When Ge2WZr (space group #187) is calculated with r2SCAN+rVV10, the computed band-gap energy is 0.00 eV.
We ran HSE06@PBE on BGaP2 (space group #160) (+3.6% shear strain between [0001] and [1-100]) and found that its computed direct band gap is 2.087 eV.
We ran DFT (PBEsol) on ordered AlAs0.5P0.5 (space group #115) (3 + 3 superlattice) and found that its mass per unit volume is 3.057 g/cm^3, its mean nearest-neighbour distance is 2.411 Å, its lattice constant a is 3.947 Å, its cell parameter along the c axis is 16.72 Å, its mean bond length at the P site for 4-fold coordination is 2.386 Å and its mean bond length at the As site for 4-fold coordination is 2.446 Å.
When AuPd2SbSn (space group #156) is calculated with DFT (r2SCAN), the cell volume per atom is 19.8 Å3/atom.
We ran PBE+D3(BJ) on K4ICl3 (space group Pm-3m) (remark: doubtful: it includes the strain energy of another functional's geometry) and found that its heat of formation is -2.03 eV atom⁻¹.
When hcp zinc (at 10 GPa) is calculated with MACE-MPA-0 (machine-learned potential), the cell volume per atom is 13.2 Å3/atom. In experiments on Zn (P63/mmc) at ambient pressure, the volume is 15.21 Å³/atom (diffraction).
When Y2C (space group R-3m) (-3% uniaxial strain along [0001]) is calculated with DFT (PBEsol), the resistivity ρ at 300 K is 58.3 micro-ohm cm. Experiment gives unstrained Y2C (R-3m) a resistivity of 217 μΩ cm (polycrystal, 300 K).
We ran DFT (PBEsol) on alpha-N2SZr2 (at 4 GPa) and found that its relative change in volume ΔV/V0 is -2.226 %.
When α-quartz germanium oxide (space group #154) is calculated with r2SCANh, the computed direct band gap is 5.046 eV. Measurements on it find a band gap of 6.6 eV (hexagonal, quartz type).
We ran DFT (PBEsol) on iridium (Ir) (at 2.5 GPa) and found that its computed band-gap energy is 0.00 eV. When Ir (fcc, Fm-3m) at ambient pressure is measured, the band gap is 0 eV (a metal, no gap).
We ran GW (G0W0@LDA) on ordered Ge0.25Si0.75 (space group #115) and found that its computed direct band gap is 1.094 eV.
We ran DFT (LDA) on ordered Al0.75Ga0.25P (space group #215) and found that its computed band-gap energy is 1.47 eV.
When CoO2Pt (space group #166) (+4.5% biaxial strain in the (0001) plane) is calculated with DFT (r2SCAN), the free-carrier plasma energy averaged over all directions is 4.653 eV, the Drude plasma frequency for light polarized in the basal plane is 5.698 eV, the Drude plasma energy ħω_p along the c axis is 0.114 eV, the product of resistivity and electron mean free path, averaged over directions is 23.38 10⁻¹⁶ Ω m², the (ρλ)_ab is 15.59 10⁻¹⁶ Ω m² and the ρ0λ along c is 40610 10⁻¹⁶ Ω m².
We ran TASK on cesium auride (CsAu) (space group #221) (-2.4% biaxial strain in the (110) plane) and found that its computed direct band gap is 2.413 eV.
When cubic ReO3 (space group Pm-3m) (at 5 GPa) is calculated with DFT (PBEsol), the cell volume per atom is 12.9 Å3/atom. Experiment gives ReO3 (Pm-3m) at ambient pressure a volume of 13.02 Å³/atom (diffraction).
When B1 strontia (-2% biaxial strain in the (001) plane) is calculated with DFT (PBEsol) (remark: without LO-TO splitting), the highest phonon wavenumber at q = 0 (without LO–TO splitting) is 248 1/cm. Experiment gives unstrained SrO (Fm-3m) a highest zone-centre phonon of 224.2 cm⁻¹ (TO mode).
When AlCuPt2 (space group #156) is calculated with PET-OMat-S (machine-learned potential), the lowest optical phonon frequency at Γ (imaginary shown as negative) is 49.44 1/cm.
We ran DFT (r2SCAN) on aluminum arsenide (AlAs) and found that its cell volume per atom is 22.9 Å3/atom. In the lab, it shows a volume of 22.67 Å³/atom (diffraction).
We ran DFT (r2SCAN) on hexagonal rhenium diboride and found that its heat of formation is -0.46 eV atom⁻¹.
When Pt2Si (space group I4/mmm) (+1.12% shear strain between [100] and [001]) is calculated with RPBE, the average DOS within approximately ±0.2 eV of the Fermi level is 0.258 states/eV per atom, the mean Fermi speed is 10.38 10⁵ m/s, the strain-induced change in total energy is 0.361 meV per atom and the shear stress τ is 0.627 GPa.
We ran DFT (r2SCAN) on ordered Mg0.75Zn0.25O (space group #221) (-1% biaxial strain in the (001) plane) and found that its strain-induced change in total energy is 2.336 meV per atom and its average in-plane stress (tensile positive) is -3.586 GPa.
We ran DFT (r2SCAN) on CNbOV (space group #156) and found that its heat of formation is -1.29 eV atom⁻¹.
When HgMg2S3 (space group P3m1) is calculated with GLLB-SC, the direction-averaged hole mass mh (harmonic mean) is 0.483 m0.
We ran DFT (PBEsol) on ordered Si0.5Ge0.25Sn0.25 (space group #115) (+2% biaxial strain in the (001) plane) and found that its strain component in the direction normal to (001) is -1.693 %.